Simulation summary

| compound | space group | case | expt. | theory | calculated direct gap E_g,dir [eV] |
|---|---|---|---|---|---|
| wurtzite aluminium nitride | - | uniaxial strain ∥ [0001]: -1.6% | unstrained AlN (2H, P63mc): band gap = 6.2 eV (300 K) | DFT-HSE06 | 5.339 |
| Sr₃ZrHf₂O₉ | No. 123 | - | - | PBE0@PBE | 6.422 |
| cubic lanthanum aluminum oxide | No. 221 | - | LaAlO3 (R-3c): band gap = 5.6 eV (single crystal, optical measurement) | DFT-HSE06 | 5.051 |
| ordered Sn₀.₂₅Ge₀.₅Si₀.₂₅O₂ | No. 35 | - | - | HSE06@PBE | 3.616 |
| ordered Sn₀.₅Si₀.₅S₀.₅Se₁.₅ | - | 2D slab | - | DFT-HSE06 | 1.383 |
| strontium titanium oxide (SrTiO₃) | No. 160 | lattice fixed to that of BaTiO₃ | unstrained SrTiO3 (cubic perovskite, Pm-3m): smallest direct gap = 3.77 eV (single crystal, 300 K, spectroscopic ellipsometry) | DFT-PBE | 3.355 |
| Al3GaP4 | P-43m | -1.5% uniaxial strain along [001] | - | DFT-PBEsol | 1.348 |
| ordered In₀.₅Ga₀.₅N | No. 160 | uniaxial strain ∥ [0001]: +1% | In0.5Ga0.5N (alloy, wurtzite, P63mc): band gap = 1.75 eV (film, 295 K, optical absorption) | GW (G0W0@PBE) | 0.742 |
| Rb3CuO2 | R-3c | +2.25% shear strain between [0001] and [11-20] | - | PBE+rVV10L | 1.357 |
| Bi₃SbSeTe₅ | No. 8 | - | - | DFT-HSE06 | 0.414 |
| ordered GaTe₀.₅Se₀.₅ | No. 187 | under 1 GPa pressure | GaTe0.5Se0.5 (alloy, monoclinic, C2/m): band gap = 1.8 eV (nanostructure, photoluminescence) | HSE06@PBE | 0.696 |
| wurtzite lithium iodide | - | (0001) plane strained biaxially by -1.2% | LiI (P63mc): optical gap = 6.12 eV (film, exciton spectrum) | HSE06@PBE | 5.268 |